Computed values

wurtzite SiGe in P63mc, +2% uniaxial strain along [1-100], other dimensions held / PET-MAD-S 1.6 (machine-learned potential) (remark: without LO-TO splitting) / maximum zone-center phonon frequency (no LO-TO splitting) 406 1/cm; vs experiment: Si0.5Ge0.5 (diamond-type random alloy, Fd-3m): highest zone-centre phonon 490 cm⁻¹ (film, 300 K, Raman scattering)